Calculated properties

| compound | space group | case | lab value | theory | remark | result |
|---|---|---|---|---|---|---|
| Ni7Au | P4/mmm | -3% biaxial strain in the (001) plane | - | PBE | - | lattice strain perpendicular to the (001) planes 3.886 % |
| rhombohedral CdZn2In2O6 | R3m | - | - | SevenNet-0 (machine-learned potential) | - | Voigt–Reuss–Hill shear modulus 34.87 GPa; aggregate Young's modulus Y (VRH) 95.82 GPa; elastic stiffness coefficient c11 185.5 GPa; elastic stiffness coefficient c12 123.0 GPa; elastic stiffness coefficient c13 84.97 GPa; elastic stiffness coefficient c33 189.1 GPa |
| K2TaNbO6 | R3m | - | - | PW91 | - | enthalpy of formation -2.74 eV atom⁻¹ |
| monoclinic Na3PS2Se2 | P21 | - | - | RPBE | doubtful: it includes the strain energy of another functional's geometry | E − E(Fmm2 ordering) 5.846 meV atom⁻¹ |
| monoclinic ordered Hg0.6Zn0.2Cd0.2Se0.2Te0.8 | Cm | (010) plane strained biaxially by +2.4% | - | r²SCAN | - | V/N 33.6 Å³/atom |
| beta-NaFeO2-type ZnGeN2 | - | - | band gap = 3.42 eV (powder) | PBE | - | calculated direct gap E_g,dir 1.887 eV |
| Cd3In | Immm | -1.6% uniaxial strain along [100] | - | r²SCAN | - | calculated band gap 0.00 eV |
| EuSrHfZrO6 | F-43m | at 6 GPa | - | PBE | - | maximum local spin moment 6.656 μ_B |
| orthorhombic Te2Nb2O9 | Fdd2 | - | - | r²SCAN | doubtful: it includes the strain energy of another functional's geometry | enthalpy of formation -1.95 eV atom⁻¹ |
| monoclinic Ca2RhNiIn2 | P21/m | - | - | PBE | - | maximum local spin moment 0.000 μ_B |
| trigonal Ge2V2Te5 | P-3m1 | - | - | rSCAN | doubtful: it includes the strain energy of another functional's geometry | enthalpy of formation -0.20 eV atom⁻¹ |
| In2Si2O7 | C2/m | - | - | PBEsol | - | enthalpy of formation -2.32 eV atom⁻¹ |
| rhombohedral Cs2CdS2O6 | R-3m | pressurized to 1.5 GPa | - | HSE06@PBE | - | calculated band gap 5.04 eV |
| HfZr3O8 | Amm2 | - | - | HSE06 | - | calculated direct gap E_g,dir 5.939 eV |
| tetragonal ZrO2 | - | [001]–[100] shear strain: +1.5% | - | PBE | - | mean nearest-neighbor separation 2.077 Å; distance from zirconium to the closest atom in its first coordination shell 2.075 Å; largest Zr–ligand distance in the first coordination shell 2.083 Å |
| TaNbN2 | P-6m2 | - | - | r2SCAN+D3(BJ)-ATM | - | elastic stiffness coefficient c13 172.7 GPa; elastic stiffness coefficient c33 690.2 GPa; elastic stiffness coefficient c44 224.5 GPa; Poisson's ratio (Voigt–Reuss–Hill average) 0.233; polycrystalline longitudinal sound velocity 7.444 km/s; S-wave velocity of the polycrystalline material 4.391 km/s |
| half-Heusler ZrCoBi | - | +0.75% [110] uniaxial strain | - | PBEsol | - | calculated direct gap E_g,dir 1.704 eV |
| tetragonal Ni2CoPtAl4 | P4/mmm | - | - | r²SCAN | - | V/N 12.3 Å³/atom |
| Heusler LiPd2Ge | Fm-3m | - | a = 6.008 Å (Heusler L21, 300 K, powder XRD) | PBE | - | calculated density 8.632 g/cm3; mean nearest-neighbor separation 2.634 Å; lattice parameter along the a axis 6.082 Å; mean distance between the palladium site and the 8 closest atoms 2.634 Å |
| cubic Sc3BSn | Pm-3m | - | volume = 19.10 Å³/atom (diffraction) | PBEsol | - | V/N 19.5 Å³/atom |
| orthorhombic Ga4NAs3 | Cmmm | pressurized to 8 GPa | - | GFN1-xTB (tight binding) | - | V/N 15.8 Å³/atom |
| Ba2TiSnO6 | Amm2 | +2.4% uniaxial strain along [100] | - | HSE06 | - | calculated direct gap E_g,dir 3.958 eV |
| trigonal TiCrTe2 | P-3m1 | - | - | PBEsol | - | magnetic moment per atom 0.97 μB/atom |
| tetragonal PbTiO3 | P4mm | +1.2% [100] uniaxial strain | unstrained PbTiO3 (P4mm): density = 7.94 g/cm³; unstrained PbTiO3 (tetragonal, P4mm): a = 3.902, c = 4.147 Å | PBE | - | lattice parameter c 4.716 Å; calculated density 7.165 g/cm3; mean nearest-neighbor separation 1.994 Å; distance from oxygen to the closest atom in its first coordination shell 1.746 Å; largest O–ligand distance in the first coordination shell 2.007 Å; average strain perpendicular to the loading direction -0.619 % |